Computed values

crystal & symmetry & system & method & remark & result & observed \\
\hline
ThSF$_{2}$ & No. 59 & - & revM06 & - & calculated direct band gap 5.885 eV & - \\
MgZnO$_{2}$ & No. 164 & external pressure of 10 GPa & PBE0 & - & calculated direct band gap 4.761 eV & MgZnO2 (alloy, P63mc): band gap 4.5 eV (film) \\
MgCdMo$_{2}$N$_{4}$ & No. 164 & - & HSE06 & doubtful & calculated direct band gap 1.790 eV & - \\
BaSnF₆ & #166 & - & PBEsol & - & calculated direct band gap 5.035 eV & - \\
Cs2CaGeCl6 & Fm-3m & - & HSE12 & - & calculated direct band gap 5.058 eV; reciprocal of the direction-averaged inverse hole effective mass 1.116 m_e & - \\
Pb$_{2}$CdS$_{3}$ & No. 71 & - & DD-RSH-CAM & - & calculated direct band gap 1.767 eV & - \\
MgInBr$_{2}$Cl & No. 123 & uniaxial [110] strain of +2% & HSE06 & - & calculated direct band gap 3.545 eV; strain energy 1.269 meV per atom; longitudinal stress in uniaxial tension (+) or compression (−) 0.717 GPa & - \\
Cd2SnSiAs4 & I-4 & - & HSE06 & - & calculated direct band gap 0.829 eV & - \\
cinnabar (mercury sulfide) & - & - & DD-r2SCANH & - & calculated direct band gap 2.390 eV & band gap 2.0 eV (red form) \\
alpha-strontium metasilicate & No. 15 & -1.6% (100) biaxial strain & HSE06 & - & calculated direct band gap 6.545 eV; strain energy 3.878 meV per atom; mean in-plane stress σ$_{∥}$ (positive = tensile) -2.647 GPa & - \\
CsTlCu$_{2}$Br$_{3}$Cl & No. 1 & - & TASK & - & calculated direct band gap 3.622 eV & - \\
Ga$_{4}$P$_{2}$AsSb & No. 25 & in the Al$_{4}$P$_{2}$AsSb lattice & PBEsol & - & calculated direct band gap 0.279 eV & - \\
MgSbSe2I & C2/m & +0.8% uniaxial strain along [100] & HISS & - & calculated direct band gap 2.210 eV & - \\
In$_{2}$Ga$_{3}$P$_{3}$As$_{2}$ & No. 160 & +1.5% (11$\bar{2}$0) biaxial strain, out-of-plane dimension fixed & HSE06 & - & calculated direct band gap 0.692 eV; strain energy 5.730 meV per atom; mean in-plane stress σ$_{∥}$ (positive = tensile) 2.518 GPa & - \\
HfPt$_{2}$Se$_{5}$Te & No. 8 & - & rVV10 & - & calculated direct band gap 0.343 eV & - \\
In$_{2}$SnTe & No. 122 & - & TPSSh & - & calculated direct band gap 0.221 eV & - \\
SnB$_{2}$ZrS$_{3}$O$_{3}$ & No. 1 & in the PbB$_{2}$ZrS$_{3}$O$_{3}$ lattice & PBE0-1/3 & - & calculated direct band gap 4.230 eV & - \\
MgCd$_{2}$Se$_{3}$ & No. 186 & - & r2SCAN & - & calculated direct band gap 1.596 eV & - \\
Cs$_{3}$Ag$_{2}$Cl$_{2}$Br$_{3}$ & No. 139 & uniaxial [110] strain of +2% & LDA (VWN) & - & calculated direct band gap 2.172 eV & - \\
Ge5Si & I-4m2 & -0.8% biaxial strain in the (001) plane & HSE06 & - & calculated direct band gap 1.146 eV; strain energy 1.994 meV per atom; mean in-plane stress σ$_{∥}$ (positive = tensile) -1.315 GPa & - \\
TaN (tantalum nitride) & No. 109 & +0.8% (001) biaxial strain & PBEsol & - & calculated direct band gap 0.763 eV & - \\
ScAlSb$_{2}$S$_{6}$ & No. 160 & - & HSE06+D3(BJ) & - & calculated direct band gap 1.371 eV; reciprocal of the direction-averaged inverse hole effective mass 0.669 m_e & - \\
AgAlS$_{2}$ (silver aluminum sulfide) & No. 156 & -0.75% (11$\bar{2}$0) biaxial strain & r2SCAN & - & calculated direct band gap 2.519 eV & unstrained AgAlS2 (I-42d): band gap 3.13 eV (single crystal, room-temperature gap) \\
MgAl$_{2}$Te$_{4}$ & No. 111 & - & DD-r2SCANH & - & calculated direct band gap 2.809 eV & - \\
In$_{2}$GaAlO$_{6}$ & No. 187 & external pressure of 5 GPa & PBE0-1/3 & - & calculated direct band gap 5.587 eV & - \\
LiO2Cl & Cmcm & - & DD-r2SCANH & - & calculated direct band gap 7.641 eV & - \\
hafnon (hafnium silicate) & - & +2% (110) biaxial strain, out-of-plane dimension fixed & HSE06 & - & calculated direct band gap 7.372 eV; strain energy 14.49 meV per atom; mean in-plane stress σ$_{∥}$ (positive = tensile) 10.33 GPa & - \\
CdSnP$_{2}$ (cadmium tin phosphide) & No. 122 & in the CdGeP$_{2}$ lattice & LAK & - & calculated direct band gap 1.660 eV & unstrained CdSnP2 (chalcopyrite, I-42d): band gap 1.17 eV \\
plattnerite (lead dioxide) & - & +2.4% (100) biaxial strain & HSE12s & - & calculated direct band gap 0.743 eV; strain energy 9.339 meV per atom; mean in-plane stress σ$_{∥}$ (positive = tensile) 4.587 GPa & - \\
Pb4SSe2Te & R3m & at 3 GPa & HSE06 & - & calculated direct band gap 0.715 eV & - \\
CdSbP & No. 24 & in the CdAsP lattice & HSE06 & - & calculated direct band gap 1.401 eV & - \\
CdBe$_{3}$S$_{3}$Se & No. 25 & +3% strain along [100], no Poisson relaxation & HSE06 & - & calculated direct band gap 3.464 eV; strain energy 6.968 meV per atom; longitudinal stress in uniaxial tension (+) or compression (−) 4.163 GPa & - \\